Crystal	Space group	Case	Theory	Remark	Result	expt.
delafossite AgInO2	R-3m	+2.4% uniaxial strain along [1-100]	LDA	-	volume 14.5 Å³ per atom	unstrained AgInO2 (R-3m): volume 14.63 Å³/atom (diffraction)
InAlO3	C2/m, #12	-	r2SCAN+D3(BJ)	doubtful	hole mass (harmonic mean over directions) 2.397 m_e	-
D019 Mn3Ge	-	+2.4% (0001) biaxial strain, out-of-plane dimension fixed	LDA (VWN)	-	net magnetic moment 2.26 μB per atom	unstrained Mn3Ge (D0_22, I4/mmm): saturation moment per atom 0.23 μB (298 K, composition Mn3.4Ge)
ilmenite-type magnesium metagermanate	-	biaxially strained by -1.5% in the (10-10) plane	rigid-ion Morse (force field)	-	lowest optical phonon at the zone centre (negative if imaginary) 207.8 cm⁻¹	-
tetragonal germanium oxide	-	ε_[110] = +0.8%, uniaxial	LDA	-	calculated smallest direct gap 1.536 eV	unstrained GeO2 (rutile, P42/mnm): band gap 4.68 eV
CaNiCN	P4/nmm, #129	-	HSE06	-	density of states within about 0.2 eV of the Fermi level 0.214 states/eV per atom	-
K2ThCu2S4	C2/m, #12	biaxially strained by +1% in the (100) plane	r2SCAN	-	static dielectric constant 11.2	-
Li2InAlSe2S2	C2, #5	-	MACE-MPA-0 (machine-learned potential)	-	formation energy -1.04 eV per atom	-
NbW	Cmm2	-	PBEsol	-	electron-phonon coupling constant λ 0.314; electrons' mean free path at 300 K 12.28 nm	-
MgIr2In	Fm-3m	-	PBEsol	-	volume 15.5 Å³ per atom	-
NaGaSe2O8	C2/m, #12	lattice parameters set to AgGaSe2O8 values	PBEsol	without LO-TO splitting	highest zone-center phonon frequency 966 cm⁻¹	-
Y2NBi	P4/nmm	-	PBEsol	-	formation energy -1.38 eV per atom	-
HfSn2GeO8	P2/m, #10	-	PBEsol	-	transverse speed of sound in a polycrystal 3.675 km/s; elastic Debye temperature 540.4 K	-
aluminium	Fm-3m, #225	ε_[111] = -2.4%, uniaxial	MEAM (force field)	-	energy relative to the unstrained cell 2.531 meV/atom; uniaxial stress, positive in tension -2.027 GPa	-
V3PtGeSi3	P4mm, #99	-	PBEsol+DMFT	-	calculated band gap 0.00 eV	-
RbLiGeF6	P312	-	LDA	-	mean electron effective mass 0.65 electron masses	-
Si5C3	R3m, #160	-	rev-vdW-DF2	doubtful: it includes the strain energy of another functional's geometry	formation energy 0.21 eV per atom	-
ZrPbO4	Cmmm, #65	-	r2SCAN	-	formation energy -2.36 eV per atom	-
chalcopyrite cadmium germanium diarsenide	-	ε_[110] = +3%, uniaxial	SCAN	-	volume 25.5 Å³ per atom	-
Y2OH4	R-3m, #166	-	r2SCAN-L	-	hole mass (harmonic mean over directions) 0.144 m_e	-
MnGaF6	R-3, #148	-	PBEsol	without LO-TO splitting	highest zone-center phonon frequency 613 cm⁻¹	-
SnSi3	R-3m, #166	biaxially strained by -1.5% in the (0001) plane	r2SCAN	-	strain normal to the (0001) plane 0.636 %	-
Ag3As11	Cm, #8	-	r2SCAN	without LO-TO splitting	highest zone-center phonon frequency 271 cm⁻¹	-
Mg6In2N	P4/mmm, #123	-	TM	doubtful: the average over energy may be far from the value at the Fermi level itself, and can even change the other way	density of states within about 0.2 eV of the Fermi level 0.321 states/eV per atom	-
BaAl2Se4	I422	-	r2SCAN	without LO-TO splitting	highest zone-center phonon frequency 429 cm⁻¹	-
MoW3O12	P1, #1	-	HISS	-	mean electron effective mass 0.51 electron masses	-
Sc2InN3	Immm, #71	biaxially strained by -1.6% in the (010) plane	PBEsol	-	calculated smallest direct gap 1.723 eV	-
Cr2Co	Fd-3m, #227	biaxially strained by -0.5% in the (111) plane	r2SCAN	doubtful: the average over energy may be far from the value at the Fermi level itself, and can even change the other way	density of states within about 0.2 eV of the Fermi level 0.925 states/eV per atom	-
AuCd	R-3m	-	HSE06	doubtful	mean Fermi velocity 14.15 10⁵ m/s	-
Ga2SbBi	P-4m2, #115	-	MACE-MPA-0 (machine-learned potential)	-	volume 31.2 Å³ per atom	-
Mn2GeS4	I-42m	-	PBEsol	-	lowest optical phonon at the zone centre (negative if imaginary) 71.81 cm⁻¹	-
Mn5Al3	Im-3m, #229	-	r2SCAN	without LO-TO splitting	highest zone-center phonon frequency 341 cm⁻¹	-